Calculated properties

Within DFT-PBE, LaMnSi2 (Cmcm) (-1% biaxial strain in the (010) plane) is found to have a density of states within about 0.2 eV of the Fermi energy of 0.329 states/eV per atom, a DOS spin polarization near EF of -13.31 % and a maximum atom-resolved spin moment of 2.152 μB. Measurements on unstrained LaMnSi2 (Cmcm) find an ordered moment of 2.07 μB (for Mn, 2 K, neutron powder diffraction). FeNi3ZnAl3 (P4mm) was studied in DFT (LDA), where its density of states within about 0.2 eV of the Fermi energy equals 0.570 states/eV per atom. Within DFT (LDA), IrCoAl2 (Fm-3m) (+2% uniaxial strain along [111], other dimensions held) is found to have a density of states within about 0.2 eV of the Fermi energy of 0.413 states/eV per atom and an average electron speed at the Fermi level of 3.574 10⁵ m/s. Within DFT-PBEsol, Ti5C3Si2 (C2/m) (at 3 GPa) is found to have a density of states within about 0.2 eV of the Fermi energy of 0.285 states/eV per atom. PtGe2 (Pnnm) (+1.5% shear strain between [010] and [100]) was studied in LAK, where its density of states within about 0.2 eV of the Fermi energy equals 0.342 states/eV per atom. ScGe2InTe5 (P3m1) was studied in DFT (LDA) (remark: doubtful), where its density of states within about 0.2 eV of the Fermi energy equals 0.151 states/eV per atom. ZrMoSe3Te (P3m1) (-2.4% biaxial strain in the (0001) plane) was studied in r²SCAN+rVV10, where its density of states within about 0.2 eV of the Fermi energy equals 0.448 states/eV per atom, its energy relative to the unstrained structure equals 10.96 meV per atom and its average in-plane stress (σxx + σyy)/2 (tensile > 0) equals -2.871 GPa. Au3Cu (Pm-3m) (-1% uniaxial strain along [001]) was studied in DFT-PBEsol (remark: doubtful), where its density of states within about 0.2 eV of the Fermi energy equals 0.315 states/eV per atom. Within WC, C15 LaNi2 (Fd-3m) (-4.5% biaxial strain in the (001) plane, other dimensions held) is found to have a density of states within about 0.2 eV of the Fermi energy of 0.589 states/eV per atom. Within AM05, ordered W0.5Mo0.5 (P2_1/m) is found to have a density of states within about 0.2 eV of the Fermi energy of 0.535 states/eV per atom and an average electron speed at the Fermi level of 7.139 10⁵ m/s. ordered W0.5Mo0.5O3 (P4/mmm) (at 6 GPa) was studied in DFT-PBE, where its density of states within about 0.2 eV of the Fermi energy equals 0.099 states/eV per atom. Within TPSS, LaRu3Pb2 (P6/mmm) (at 3 GPa) is found to have a density of states within about 0.2 eV of the Fermi energy of 0.994 states/eV per atom, a DOS spin polarization near EF of -18.49 % and a maximum atom-resolved spin moment of 0.289 μB. Co3NiSi4 (R3) (-4.5% uniaxial strain along [1-100]) was studied in DFT-PBEsol, where its density of states within about 0.2 eV of the Fermi energy equals 0.399 states/eV per atom and its axial stress under uniaxial loading (tensile positive) equals -15.71 GPa. ZrAu2 (I4/mmm) was studied in DFT-r2SCAN, where its density of states within about 0.2 eV of the Fermi energy equals 0.547 states/eV per atom and its average electron speed at the Fermi level equals 2.581 10⁵ m/s. WRu2 (Fd-3m) was studied in DFT-PBE, where its density of states within about 0.2 eV of the Fermi energy equals 1.315 states/eV per atom. Al4C2Ge (R3m) was studied in revTPSS, where its density of states within about 0.2 eV of the Fermi energy equals 0.267 states/eV per atom. Within DFT-r2SCAN, FeCoPdNi (Pmmm) (-1.5% biaxial strain in the (100) plane) is found to have a density of states within about 0.2 eV of the Fermi energy of 0.452 states/eV per atom, a DOS spin polarization near EF of -41.00 % and a maximum atom-resolved spin moment of 3.120 μB. Ge2Ga2Te5 (Cm) was studied in DFT-PBE, where its density of states within about 0.2 eV of the Fermi energy equals 0.311 states/eV per atom. Within DFT-PBEsol, TaSi4C5 (P3m1) is found to have a density of states within about 0.2 eV of the Fermi energy of 0.280 states/eV per atom. Zr2N (P4_2/mnm) (on the lattice of Ti2N) was studied in DFT-PBEsol, where its density of states within about 0.2 eV of the Fermi energy equals 0.505 states/eV per atom. HfSi3C2Ge2 (P3m1) (at 16 GPa) was studied in DFT (LDA), where its density of states within about 0.2 eV of the Fermi energy equals 0.253 states/eV per atom. Pd4GeSi3 (R3) was studied in DFT-PBEsol, where its density of states within about 0.2 eV of the Fermi energy equals 0.291 states/eV per atom. Within WC, WMoP3N (Cm) is found to have a density of states within about 0.2 eV of the Fermi energy of 0.182 states/eV per atom. Within PW91, a freestanding sheet of ReSSe is found to have a density of states within about 0.2 eV of the Fermi energy of 0.752 states/eV per atom. NiAgIn4 (I422) was studied in DFT-PBE, where its density of states within about 0.2 eV of the Fermi energy equals 0.500 states/eV per atom. Within r²SCAN+rVV10, ScB3N4 (P-6m2) (on the lattice of AlB3N4) (remark: doubtful) is found to have a density of states within about 0.2 eV of the Fermi energy of 0.159 states/eV per atom. YGaSn (P-62m) was studied in DFT-PBEsol, where its density of states within about 0.2 eV of the Fermi energy equals 0.400 states/eV per atom. BiGaTe2H2 (Pmm2) was studied in DFT-PBE, where its density of states within about 0.2 eV of the Fermi energy equals 0.277 states/eV per atom. Within revTPSS, YNbSi4 (I4/mmm) is found to have a density of states within about 0.2 eV of the Fermi energy of 0.555 states/eV per atom. Within vdW-DF-cx, W4Pt3 (Fmm2) (on the lattice of W4Ag3) is found to have a density of states within about 0.2 eV of the Fermi energy of 0.783 states/eV per atom. AlMoN2 (P-3m1) (on the lattice of CrMoN2) was studied in DFT-PBEsol, where its density of states within about 0.2 eV of the Fermi energy equals 0.260 states/eV per atom and its average electron speed at the Fermi level equals 6.519 10⁵ m/s. Within vdW-DF-cx, BePbSTe (R3m) (+2.4% uniaxial strain along [11-20], other dimensions held) (remark: doubtful) is found to have a density of states within about 0.2 eV of the Fermi energy of 0.273 states/eV per atom.